How well do first-principles methods describe B1 ThSb?

Bulk modulus: measured: 84 GPa (high-pressure X-ray diffraction) | calculated: r2SCAN+rVV10 86.9 GPa; the RPA on the bulk modulus (on r2SCAN's orbitals) 93 GPa
Volume: measured: 31.52 Å³/atom (diffraction) | calculated: r2SCAN+rVV10 32.01 Å³/atom; MACE-MPA-0 (machine-learned potential) 32.37 Å³/atom; r²SCAN 32.39 Å³/atom; PBEsol 31.17 Å³/atom; PBE 32.31 Å³/atom
Lattice constant a: measured: 6.318 Å (NaCl type (B1), X-ray diffraction); 6.32 Å (rock-salt); 6.305 Å (B1) | calculated: r²SCAN 6.375 Å